WV3P4 (P-3m1)
functional: PBEsol
density: 7.213 g/cm^3
average nearest-neighbor distance ⟨dNN⟩: 2.376 Å
a-axis lattice constant: 3.117 Å
c-axis length: 12.60 Å
average of the 6 shortest interatomic distances from the P site: 2.392 Å

SrPd₂As₂ (I4/mmm, no. 139)
functional: PBE
density: 7.319 g/cm^3
average nearest-neighbor distance ⟨dNN⟩: 2.735 Å
a-axis lattice constant: 4.441 Å
c-axis length: 10.36 Å
average of the 4 shortest interatomic distances from the Pd site: 2.570 Å
experiment: a = 4.376, c = 10.167 Å (ThCr2Si2-type, collapsed tetragonal, powder XRD)

Co2WTeO8 (P2)
functional: PBE
density: 6.883 g/cm^3
average nearest-neighbor distance ⟨dNN⟩: 1.929 Å
a-axis lattice constant: 4.662 Å
lattice parameter b: 5.723 Å
c-axis length: 5.040 Å
cell angle beta (conventional cell): 90.72 °

Ca₂TiSnO₆ (P4/mmm, no. 123)
functional: PBEsol
density: 4.666 g/cm^3
average nearest-neighbor distance ⟨dNN⟩: 2.091 Å
a-axis lattice constant: 3.942 Å
c-axis length: 7.847 Å
average of the 12 shortest interatomic distances from the Ca site: 2.784 Å

PbSiC₂ (P3m1, no. 156), P3m1 order with 25% unlike pairs
functional: PBE
density: 7.471 g/cm^3
average nearest-neighbor distance ⟨dNN⟩: 2.017 Å
a-axis lattice constant: 3.415 Å
c-axis length: 22.83 Å

ferroelectric orthorhombic hafnium oxide, at 9 GPa
functional: r2SCAN
density: 11.00 g/cm^3
average nearest-neighbor distance ⟨dNN⟩: 2.036 Å
smallest separation between any hafnium atom and another atom: 2.008 Å
experiment: HfO2 (tetragonal, P42/nmc) at ambient pressure: density = 10.01 g/cm³ (theoretical density)

YPt₂Pb₂ (I4/mmm, no. 139)
functional: PBE
density: 11.83 g/cm^3
average nearest-neighbor distance ⟨dNN⟩: 2.883 Å
a-axis lattice constant: 4.989 Å
c-axis length: 10.08 Å
average of the 5 shortest interatomic distances from the Pb site: 2.751 Å

SiGe₉ (Imm2, no. 44)
functional: r2SCAN
density: 5.028 g/cm^3
average nearest-neighbor distance ⟨dNN⟩: 2.434 Å
a-axis lattice constant: 3.995 Å
lattice parameter b: 19.97 Å
c-axis length: 5.646 Å
average of the 4 shortest interatomic distances from the Si site: 2.411 Å